Simulation summary

We ran revPBE on Ni1 P1 Ti4 (space group P4/mcc) ((100) plane strained biaxially by +0.75%) and found that its mean density of states in a window of roughly ±0.4 eV centred on EF is 1.025 states/eV per atom. We ran r²SCAN+D3(BJ) on Se (space group Pm-3m) (remark: doubtful: it includes the strain energy of another functional's geometry) and found that its ΔE (vs. P3121 phase) is 191.4 meV atom⁻¹. We ran LDA on Co1 Hf2 Pt3 Si4 (space group C222) (constrained to the Hf2CoNi3Si4 lattice) (remark: doubtful: the smearing may have much effect on the result) and found that its net magnetic moment μ is 0.00 μB per atom. When Ag2ZnO2 (space group P21/c) is calculated with MACE-MPA-0 (machine-learned potential), the enthalpy of formation is -0.63 eV atom⁻¹. When titanium orthosilicate (TiSiO4) (space group P-3m1) is calculated with GLLB-SC, the me* is 1.54 mₑ. We ran PBE+D3 on Ba1 Bi1 Li1 (space group P-62m) (uniaxial [0001] strain of +2%, laterally clamped) (remark: without LO-TO splitting) and found that its highest optical phonon frequency at Γ is 247 cm⁻¹. When Ge1 Sb4 Sn1 Te8 (space group Cm) is calculated with PET-OMAD-S+D3(BJ) (machine-learned potential), the mean atomic volume is 28.9 Å³ per atom. In experiments on Nb0.5Mo0.5 (alloy, bcc, Im-3m), the Debye temperature is 380 K (calorimetric). When Mo1 Nb1 (space group Pm-3m) is calculated with PBE, the Debye temperature (elastic) is 383.9 K. We ran PBEsol on Cd1 S2 Se2 Zn3 (space group R3m) ((11-20) plane strained biaxially by -1.2%) (remark: doubtful) and found that its average ε∞ is 6.847 and its directionally averaged long-wavelength refractive index is 2.617. We ran PBE+D3(BJ) on Mo1 S2 Se2 V1 (space group P3m1) ((0001) plane strained biaxially by -2.4%) and found that its theoretical band-gap energy is 0.00 eV. When Hf1 Si8 Ti2 V1 (space group C222) is calculated with PBEsol, the mean atomic volume is 14.0 Å³ per atom. We ran LAK on Ge5 N8 Si1 (space group Pm) ((001) plane strained biaxially by +1.5%) (remark: doubtful) and found that its directional harmonic mean hole mass ⟨1/mh*⟩⁻¹ is 1.529 mₑ. In experiments on TiC (Fm-3m), the shear modulus is 186 GPa (single crystal, 298 K, carbon-deficient, C/Ti 0.91), the Young's modulus is 470 GPa (fcc), the C11 is 513 GPa (halite, single crystal) and the C12 is 113 GPa (NaCl structure). We ran PBEsol on rock-salt TiC (space group Fm-3m) and found that its mean density of states in a window of roughly ±0.2 eV centred on EF is 0.151 states/eV per atom, its Fermi-surface average of vF is 5.590 10⁵ m/s, its modulus of rigidity (Hill average) is 191.8 GPa, its Hill Young's modulus EH is 465.4 GPa, its elastic tensor component C11 is 565.6 GPa and its elastic tensor component C12 is 123.2 GPa. In the lab, ZnTe (P63mc) shows a band gap of 2.3 eV (nanostructure, micro-photoluminescence of single nanowires at room temperature). When wurtzite zinc telluride is calculated with GW (G₀W₀@PBE), the theoretical band-gap energy is 2.28 eV. We ran HSE06@PBE on Ge2 Hf1 O8 Sn1 (space group Cmm2) and found that its theoretical band-gap energy is 3.60 eV. We ran GW (G₀W₀@PBE) on half-Heusler titanium nickel stannide and found that its theoretical band-gap energy is 0.69 eV. When lanthanum yttriate (LaYO3) (space group P-3m1) ((0001) plane strained biaxially by +3.6%) is calculated with r²SCAN (remark: without LO-TO splitting), the highest optical phonon frequency at Γ is 555 cm⁻¹. When Ge1 Se2 Sn1 (space group R-3m) (+2.4% [11-20] uniaxial strain) is calculated with r²SCAN, the E(ε) − E(0) is 3.294 meV atom⁻¹ and the axial stress under uniaxial loading (tensile positive) is 1.784 GPa. We ran PET-MAD-S 1.6 (machine-learned potential) on C1 Ge2 Si4 Sn1 (space group P3m1) (P3m1-type order, 27% pairs of dissimilar atoms) and found that its energy relative to the P3m1 ordering with 31% unlike pairs is -105.6 meV atom⁻¹. When In1 N6 Sc4 Y1 (space group C2) is calculated with revPBE, the me* is 0.34 mₑ. When Br5 K2 Na3 (space group I4/mmm) is calculated with PET-MAD-S 1.6 (machine-learned potential), the modulus of rigidity (Hill average) is 10.94 GPa, the Hill Young's modulus EH is 27.50 GPa, the elastic tensor component C11 is 32.45 GPa, the elastic tensor component C12 is 15.94 GPa, the elastic tensor component C13 is 6.89 GPa and the elastic tensor component C33 is 45.01 GPa. When Al1 In1 N2 (space group Cm) is calculated with PBE (remark: doubtful: it includes the strain energy of another functional's geometry), the enthalpy of formation is -0.58 eV atom⁻¹. We ran PET-OMat-S (machine-learned potential) on C1 N1 Nb1 Ta1 (space group P3m1) (+1.2% [0001] uniaxial strain) and found that its mean atomic volume is 11.4 Å³ per atom. We ran r²SCAN on Cu2AuAl (space group Fm-3m) and found that its enthalpy of formation is -0.18 eV atom⁻¹. We ran CHGNet 0.3.0 (machine-learned potential) on Zr4WC5 (space group R-3m) and found that its mean atomic volume is 12.5 Å³ per atom. When Ga1 P3 Sb2 (space group P3m1) is calculated with PBE, the theoretical band-gap energy is 0.16 eV. We ran HSE06 on Al2 N1 P1 (space group P3m1) ((0001) plane strained biaxially by +1%) and found that its theoretical band-gap energy is 0.29 eV. In experiments on Au (P63/mmc), the volume is 17.77 Å³/atom (diffraction). When hcp Au (space group P63/mmc) is calculated with PBEsol (remark: doubtful), the mean atomic volume is 17.0 Å³ per atom. When diamond-cubic germanium is calculated with r²SCAN, the theoretical minimum direct band gap is 0.315 eV. When a nanosheet of Mo1 S1 Se1 (in-plane uniaxial ε = -0.75%, ⊥ shortest lattice translation) is calculated with GFN1-xTB (tight binding), the directional harmonic mean hole mass ⟨1/mh*⟩⁻¹ is 1.486 mₑ, the E(ε) − E(0) is 0.429 meV atom⁻¹ and the uniaxial stress (tension positive) is -0.589 N/m. We ran PBEsol on Cl1 Cu3 S3 Te1 (space group R3m) ((0001) plane strained biaxially by +3%) and found that its E(ε) − E(0) is 10.79 meV atom⁻¹, its ⟨σ∥⟩ (tension positive) is 3.028 GPa and its directional harmonic mean hole mass ⟨1/mh*⟩⁻¹ is 0.734 mₑ. When hafnium germanate (HfGeO4) (space group P-4m2) is calculated with GW (G₀W₀@PBE), the theoretical band-gap energy is 2.07 eV.